Calculations on Li2Mo3S4 in P1 with r²SCAN yield a calculated band gap E_g of 1.58 eV.
Calculations on Ra3SnO in Imma with HSE06 yield a calculated band gap E_g of 0.00 eV.
With r2SCAN+D4, we obtain for monoclinic HfMo₆S₁₄I₄Br₂Cl₆ in C2 a calculated band gap E_g of 2.07 eV.
Calculations on Bi3SnO7 in C2221 with HSE06 yield a calculated band gap E_g of 0.68 eV.
With r2SCAN+rVV10, we obtain for defect pyrochlore Pb₄Ru₄O₁₃ a calculated band gap E_g of 0.00 eV. When Pb2Ru2O6.5 (alloy, pyrochlore) is measured, the band gap is 0 eV (metallic, no gap).
Calculations on rhombohedral NiGe(BO₃)₂ in R3̄ with r2SCAN+U yield a calculated band gap E_g of 4.42 eV.
With HSE06, we obtain for MgHf(BO3)2 in R-3 a calculated band gap E_g of 6.79 eV.
Calculations on RaBi2O6 in P-31m with HSE06 yield a calculated band gap E_g of 2.78 eV.
Calculations on Cu2HgZn3Al2Te8 in C2 with HSE06 yield a calculated band gap E_g of 1.78 eV.
Calculations on monoclinic Ca₈PtGe₁₅O₄₀ in Pm with r2SCANh yield a calculated band gap E_g of 2.74 eV.
Calculations on monoclinic Si₃CO₄ in C2/c with DD-RSH-CAM yield a calculated band gap E_g of 9.34 eV.
Calculations on trigonal TlAgZn₁₄S₁₆ in P3m1 with r2SCANh yield a calculated band gap E_g of 1.25 eV.
With r²SCAN, we obtain for tetragonal Mn₂Co₂PdSb₂ in P4̄m2 a calculated band gap E_g of 0.00 eV.
Calculations on fluorite CaF₂ with HSE06 yield a calculated band gap E_g of 9.54 eV. Experiment gives it a band gap of 11.92 eV.
With r²SCAN, we obtain for trigonal LiLa₆Al₃Se₁₄ in P3 a calculated band gap E_g of 2.39 eV.
With HSE06, we obtain for monoclinic Na₅(CN₂)₂ in C2/m a calculated band gap E_g of 0.00 eV.
Calculations on Ac4AsP3 in Pm-3m with HSE06 with spin-orbit coupling yield a calculated band gap E_g of 0.35 eV.
With HSE06, we obtain for tetragonal In₈As₇PS₃₂ in P4̄ a calculated band gap E_g of 2.96 eV.
Calculations on trigonal Cs₂Sr₇ in P3̄m1 with r2SCAN+rVV10 yield a calculated band gap E_g of 0.00 eV.
Calculations on Pt4Zn3Ge4 in R-3m with r²SCAN yield a calculated band gap E_g of 0.00 eV.
With HSE06, we obtain for FeZr4Ru3Te4 in I-42m a calculated band gap E_g of 1.80 eV.
Calculations on rhombohedral InTiS₂ in R3̄m with r²SCAN yield a calculated band gap E_g of 0.00 eV.
With HSE06, we obtain for monoclinic YWN₃ in C2/c a calculated band gap E_g of 3.35 eV.
With r2SCAN+rVV10, we obtain for triclinic Ge₂TaNb₃Te₈ in P1 a calculated band gap E_g of 0.08 eV.
With r²SCAN, we obtain for monoclinic GeAs in C2/m a calculated band gap E_g of 1.46 eV. When it is measured, the band gap is 0.8 eV (monoclinic layered, single crystal, 77 K, scanning tunnelling spectroscopy).
Calculations on cubic KBiO₃ in Pn3̄ with HSE06 yield a calculated band gap E_g of 2.17 eV. Experiment gives KBiO3 (phase not stated) a band gap of 2.04 eV.
Calculations on Ca5Bi2I4 in P2/m with r2SCAN+rVV10 yield a calculated band gap E_g of 0.90 eV.
Calculations on orthorhombic Li₃AlGeO₅ in Pna2₁ with HSE06 yield a calculated band gap E_g of 6.05 eV.
With HSE06, we obtain for monoclinic Bi₂GaTiVO₉ in Cm a calculated band gap E_g of 2.78 eV.
Calculations on trigonal W₄Mo₅Se₆S₃₆ in P3 (start: r²SCAN) with GW (G0W0 from r2SCAN) yield a calculated band gap E_g of 2.48 eV.
With r²SCAN, we obtain for orthorhombic Ta₂₉AsN₅₀ in Amm2 a calculated band gap E_g of 1.23 eV.
Calculations on rhombohedral CdZnSeS in R3m with HSE06 yield a calculated band gap E_g of 1.63 eV. When Cd0.5Zn0.5S0.5Se0.5 (wurtzite, P63mc) is measured, the band gap is 2.45 eV (film, 300 K, optical transmission).